DFT results

ThMn12-type TiBe12 by HSE06 -> shear modulus (isotropic average) 148 GPa, orientation-averaged Young's modulus 323 GPa, aggregate Poisson's ratio 0.0891, elastic stiffness coefficient c11 376 GPa, elastic stiffness coefficient c12 -3.2 GPa, elastic stiffness coefficient c13 25.6 GPa; vs measured: shear modulus = 128 GPa (D2b), Young's modulus = 294.9 GPa (polycrystal, nanoindentation), Poisson's ratio = 0.099 (D2b)
cubic BAs by BLYP -> shear modulus (isotropic average) 120 GPa, orientation-averaged Young's modulus 268 GPa, aggregate Poisson's ratio 0.117, elastic stiffness coefficient c11 250 GPa, elastic stiffness coefficient c12 50.0 GPa, elastic stiffness coefficient c13 50.0 GPa; vs measured: shear modulus = 128 GPa (zinc blende, single crystal, from measured elastic constants), Young's modulus = 388 GPa (cubic, single crystal), Poisson's ratio = 0.22 (cubic), C11 = 285 GPa (zinc blende, single crystal, surface acoustic waves and picosecond ultrasonics), C12 = 79.5 GPa (zinc blende, single crystal, from C11 and literature bulk modulus)